First-principles data

According to PET-OMat-S (machine-learned potential), ZnSn2Se3 in Immm has a bulk modulus of 51 GPa.

According to EAM (force field), Ag8Co in I4/mmm, no. 139 (remark: not the ground state) has a bulk modulus of 112 GPa.

According to MACE-MPA-0 (machine-learned potential), Co3Cu in Pmmn, no. 59 has a bulk modulus of 165 GPa.

At the SevenNet-l3i5 (machine-learned potential) level, Li2NbVS4 in P-6m2, no. 187 shows a bulk modulus of 73 GPa.

At the PET-OMat-S (machine-learned potential) level, Co2PdNi2 in C2/m, no. 12 shows a bulk modulus of 179 GPa.

According to PET-OMAD-S (machine-learned potential), In5GaN5As in P3m1, no. 156 has a bulk modulus of 110 GPa.

At the DFT (LDA) level, Ni2Ir4GaAl in P4/mmm, no. 123 (remark: doubtful) shows a bulk modulus of 288 GPa.

At the DFT-PBEsol level, Ta2NiSi2 in P4/mbm, no. 127 shows a bulk modulus of 218 GPa.

At the PET-MAD-S 1.6 (machine-learned potential) level, V4GaGe in P4/mmm, no. 123 shows a bulk modulus of 164 GPa.

At the PET-OMat-S (machine-learned potential) level, Sc2CrCo9 in P4/mmm, no. 123 shows a bulk modulus of 124 GPa.

At the DFT-PBEsol level, NbPt6Sn in P4/mmm, no. 123 shows a bulk modulus of 244 GPa.

At the DFT-PBEsol level, hcp indium metal in P63/mmc, no. 194 shows a bulk modulus of 44 GPa. Measurements on In (fct, I4/mmm) find a bulk modulus of 41.1 GPa.

According to MACE-MPA-0 (machine-learned potential), TiMn2Mg in P4/mmm, no. 123 has a bulk modulus of 86 GPa.

At the PET-OMAD-S+D3(BJ) (machine-learned potential) level, AuI (aurous iodide) in Cmcm, no. 63 shows a bulk modulus of 26 GPa. As measured, AuI (P42/ncm) has a bulk modulus of 18.1 GPa (295 K, synchrotron powder XRD in a diamond-anvil cell to 3.3 GPa).

According to DFT-PBEsol, Pt5ZnSi in P4/mmm, no. 123 has a bulk modulus of 235 GPa.

According to PET-OMat-S (machine-learned potential), Co2BiCu2In in P3m1, no. 156 has a bulk modulus of 80 GPa.

At the PET-MAD-S 1.6 (machine-learned potential) level, Zr5As4 in P63/mcm shows a bulk modulus of 123 GPa.

According to DFT-r2SCAN, Sc4AgNi2Cd in R-3m, no. 166 (at the lattice parameters of Sc4AgNi2Zn) has a bulk modulus of 118 GPa.

At the rigid-ion Morse (force field) level, Zn3MnO4 in Pmmm, no. 47 shows a bulk modulus of 169 GPa.

At the MACE-MPA-0 (machine-learned potential) level, SbB3N2P2 in P3m1, no. 156 (remark: doubtful: it relaxed to a cell whose proportions differ from the given one's by over 8%) shows a bulk modulus of 75 GPa.

At the DFT (LDA) level, COS (carbonyl sulphide) in R3m, no. 160 shows a bulk modulus of 12 GPa.

According to PET-MAD-S 1.6 (machine-learned potential), MgLu3Rh3Zn2 in Amm2, no. 38 has a bulk modulus of 104 GPa.

According to DFT-r2SCAN, Ni4Cu3In3 in P2/m, no. 10 has a bulk modulus of 124 GPa.

At the MACE-MPA-0 (machine-learned potential) level, HfAu4Cd in C2/m, no. 12 (at the lattice parameters of HfAu4Zn) shows a bulk modulus of 176 GPa.